Simulation summary

With PBEsol, we obtain for tetragonal Pd7In intermetallic in I4/mmm (uniaxial strain ε = +3% along [100]) a softest optical mode frequency at q = 0 (negative if unstable) of 93.47 cm⁻¹. Calculations on beta-cristobalite silica in I-42d with BKS (force field) (remark: doubtful) yield a volume of 16.9 Å3/atom. As measured, SiO2 (P3121) has a volume of 12.56 Å³/atom (diffraction). Calculations on Ca4PoTe3 in Pm-3m with PET-MAD-S 1.6 (machine-learned potential) yield a formation enthalpy of -1.86 eV per atom. Calculations on hexagonal titanium vanadium tungsten nitride TiVWN3 in P-6 with AM05 yield a calculated band gap of 0.00 eV. Calculations on monoclinic calcium molybdenum oxide CaMo2O5 in P21/m (-1.5% (100) biaxial strain) with HSE03 yield a ΔE vs. the undeformed cell of 4.949 meV atom⁻¹ and a mean in-plane normal stress in the tension-positive convention of -4.251 GPa. Calculations on hexagonal potassium fluoride in P63/mmc with HSE06 yield a calculated band gap of 7.30 eV. As measured, KF (rocksalt, Fm-3m) has a band gap of 10.9 eV (80 K, direct, Γ15(3/2)-Γ1 interband threshold, optical absorption). With vdW-DF3-opt1, we obtain for CsK2InCl6 in R-3 (remark: doubtful) a hole effective mass (harmonic mean over directions) of 3.759 m_e. With r²SCAN, we obtain for tetragonal lead(IV) sulfide in I4/mcm (remark: without LO-TO splitting) an ω_max(Γ) of 499 cm⁻¹.